First-principles data

| compound | space group | case | measured | method | result |
|---|---|---|---|---|---|
| Y₄Co₂Sn₅ | C2/m | - | - | r²SCAN | atomic volume 23.2 Å³ per atom |
| PdNiSi₂ | P4mm | - | - | PBEsol | near-Fermi-level density of states (DOS, window half-width ≈ 0.2 eV) 0.285 states/eV per atom; Fermi velocity averaged over the Fermi surface 6.241 10⁵ m/s |
| TaMoC₂ | P-6m2 | - | - | PBEsol | near-Fermi-level density of states (DOS, window half-width ≈ 0.2 eV) 0.507 states/eV per atom; Fermi velocity averaged over the Fermi surface 3.678 10⁵ m/s; G_VRH 191.3 GPa; Young's modulus E in the Hill approximation 482.9 GPa; C11 563.8 GPa; C12 223.8 GPa |
| Fe3Co2Mn | P-3m1 | - | - | PBEsol | atomic volume 10.9 Å³ per atom |
| YGaGe | P63/mmc | - | - | PBEsol | frequency of the lowest Γ-point optical mode (negative values denote imaginary frequencies) -58.91 cm^-1 |
| InSn₂Sb₃ | Cm | keeping the AuSn₂Sb₃ lattice | - | LDA | near-Fermi-level density of states (DOS, window half-width ≈ 0.4 eV) 0.377 states/eV per atom |
| CsMnBr₃ | Pm-3m | keeping the CsMnCl₃ lattice | unstrained CsMnBr3 (P63/mmc): ordered moment 3.3 μB (for Mn, extrapolated to 0 K, by neutron scattering) | r²SCAN | mh* (harmonic average over directions) 0.749 m_e; largest local magnetic moment (spin contribution) 4.342 μ_B |
| karrooite (MgTi₂O₅) | - | - | volume 11.37 Å³/atom (diffraction) | r²SCAN | atomic volume 11.4 Å³ per atom |
| Y₂InGaAl₃N₇ | Cm | - | - | PBEsol | electron effective mass 0.26 m_e |
| NaSrSb | P6₃/mmc | - | - | MACE-MPA-0 (machine-learned potential) | frequency of the lowest Γ-point optical mode (negative values denote imaginary frequencies) 52.20 cm^-1 |
| Rh₂CoGe | I4/mmm | keeping the Rh₂CoPb lattice | - | PBEsol+DMFT | largest long-lived d-shell local moment in the paramagnetic state 1.887 μ_B; largest instantaneous d-shell moment m_inst 2.018 μ_B |
| CrPd₁₂Zn₃ | P4/mmm | - | - | PBEsol | ρ 11.17 g/cc; average nearest-neighbor distance ⟨dNN⟩ 2.702 Å; length of lattice vector a 3.836 Å; lattice constant c 15.41 Å; avg. NN distance at the Pd site (12 neighbors) 2.716 Å |